{"compound": "orthorhombic Sc2HfNbAg4", "space_group": "Pmm2, no. 25", "method": "PET-OMat-S (machine-learned potential)", "remark": "without LO-TO splitting", "highest zone-center phonon [cm⁻¹]": 202}
{"compound": "wurtzite AlN", "space_group": "P63mc", "method": "DFT (PBE)", "remark": "without LO-TO splitting", "highest zone-center phonon [cm⁻¹]": 706, "expt.": "AlN (F-43m): highest zone-centre phonon 646 cm⁻¹ (film, infrared spectroscopic ellipsometry)"}
{"compound": "gallium antimonide", "system": "fixed GaBi cell", "method": "DFT (PBEsol)", "remark": "without LO-TO splitting", "highest zone-center phonon [cm⁻¹]": 191, "expt.": "GaSb (F-43m): highest zone-centre phonon 226 cm⁻¹ (by Raman scattering, on a bulk sample)"}
{"compound": "hexagonal ordered NiS0.5Se0.5", "space_group": "P-6m2, no. 187", "method": "r2SCAN+rVV10", "remark": "without LO-TO splitting", "highest zone-center phonon [cm⁻¹]": 248}
{"compound": "willemite-II silicon nitride", "system": "at 8 gigapascals", "method": "DFT (PBEsol)", "remark": "without LO-TO splitting", "highest zone-center phonon [cm⁻¹]": 955, "expt.": "Si3N4 (P63/m) at ambient pressure: highest zone-centre phonon 1047 cm⁻¹ (Raman)"}
{"compound": "Ni12Sn3Sb", "space_group": "Pmm2", "method": "MACE-MPA-0 (machine-learned potential)", "remark": "without LO-TO splitting", "highest zone-center phonon [cm⁻¹]": 231}
{"compound": "trigonal ordered Ge0.375Si0.625", "space_group": "P3m1, no. 156", "system": "(0001)-plane biaxial strain: -1.5%, cell clamped out of plane", "method": "PET-MAD-S 1.6 (machine-learned potential)", "remark": "without LO-TO splitting", "highest zone-center phonon [cm⁻¹]": 504}
{"compound": "B2 AlPt", "space_group": "Pm-3m, no. 221", "method": "EAM (force field)", "remark": "without LO-TO splitting", "highest zone-center phonon [cm⁻¹]": 199}
{"compound": "In6GeS", "space_group": "P-6m2", "method": "MACE-MPA-0 (machine-learned potential)", "remark": "without LO-TO splitting", "highest zone-center phonon [cm⁻¹]": 248}
{"compound": "cubic ReSTe", "space_group": "F-43m, no. 216", "method": "SevenNet-0 (machine-learned potential)", "remark": "without LO-TO splitting", "highest zone-center phonon [cm⁻¹]": 393}
{"compound": "alpha-tin", "space_group": "Fd-3m, no. 227", "system": "at 6 gigapascals", "method": "r2SCAN meta-GGA", "remark": "without LO-TO splitting", "highest zone-center phonon [cm⁻¹]": 216, "expt.": "Sn (diamond cubic (alpha-Sn), Fd-3m): highest zone-centre phonon 198 cm⁻¹ (film, 300 K, Raman spectroscopy)"}
{"compound": "tetragonal barium diselenide", "space_group": "I4/mmm, no. 139", "method": "PET-OMAD-S+D3(BJ) (machine-learned potential)", "remark": "without LO-TO splitting", "highest zone-center phonon [cm⁻¹]": 271}